Computed values

Calculations on wurtzite GaN [P63mc] (+1.5% biaxial strain in the (11-20) plane) with SCAN yield a volume per atom of 12 Å3/atom. Experimentally, unstrained GaN (P63mc) has a volume of 11.52 Å³/atom (diffraction).